{"compound": "Cr3TlTe3", "space_group": "P6_3/m, hexagonal", "method": "hybrid DFT (HSE06)", "theoretical band gap [eV]": 0.00}
{"compound": "GaAl3N4", "space_group": "Pm", "system": "+2% biaxial strain in the (010) plane, other dimensions held", "method": "HSE06@PBE", "theoretical band gap [eV]": 4.46, "measured": "Al0.75Ga0.25N (alloy, wurtzite, P63mc): band gap 5.25 eV (film, 300 K, deep-UV photoluminescence)"}
{"compound": "low quartz (SiO2)", "system": "(0001) in-plane biaxial strain of +1.6%", "method": "GW (G0W0 from PBE)", "theoretical band gap [eV]": 8.64, "measured": "unstrained SiO2 (quartz, P3121): band gap 9.0 eV (approximate)"}
{"compound": "tetragonal SrZrO3", "space_group": "I4/mcm, tetragonal", "system": "+1.6% [001] uniaxial strain", "method": "DFT (PBEsol)", "theoretical band gap [eV]": 3.58}
{"compound": "TlBiGe2N4", "space_group": "I-4, tetragonal", "method": "DFT (PBE)", "theoretical band gap [eV]": 0.00}
{"compound": "PbCd5SeTe5", "space_group": "P3m1, trigonal", "method": "HSE06@PBE", "theoretical band gap [eV]": 1.07}
{"compound": "Ba2LaNbO6", "space_group": "Fm-3m, cubic", "method": "DFT (LDA)", "theoretical band gap [eV]": 3.05}
{"compound": "HfSn2S6", "space_group": "C2/m, monoclinic", "system": "at 6 GPa", "method": "HSE06@PBE", "theoretical band gap [eV]": 0.80}
{"compound": "ilmenite CdSnO3", "space_group": "R-3, rhombohedral", "method": "TPSS", "theoretical band gap [eV]": 1.07, "measured": "band gap 3.07 eV (ilmenite)"}
{"compound": "SnSi5", "space_group": "P3m1, trigonal", "method": "DFT (r2SCAN)", "theoretical band gap [eV]": 0.23}
{"compound": "ordered In0.5Ga0.5Te", "system": "isolated sheet", "method": "WC", "theoretical band gap [eV]": 1.35}
{"compound": "C40 CrSi2", "space_group": "P6222", "system": "at 3 GPa", "method": "hybrid DFT (HSE06)", "theoretical band gap [eV]": 1.23, "measured": "CrSi2 (P6222) at ambient pressure: band gap 0.3 eV (300 K)"}
{"compound": "ZrPtS4", "space_group": "P2/m, monoclinic", "method": "hybrid DFT (HSE06)", "theoretical band gap [eV]": 1.24}
{"compound": "ordered W0.5Mo0.5N", "space_group": "P-3m1, trigonal", "system": "(10-10) in-plane biaxial strain of +2.4%", "method": "DFT (PBE)", "theoretical band gap [eV]": 0.00}
{"compound": "NbWSe4", "space_group": "P-6m2, hexagonal", "method": "DFT (LDA)", "theoretical band gap [eV]": 0.00}
{"compound": "ordered MgSe0.25Te0.75", "space_group": "P3m1, trigonal", "system": "ε_biax = -1.5% in the (0001) plane, all other strains zero", "method": "HSE06@PBE", "theoretical band gap [eV]": 2.92}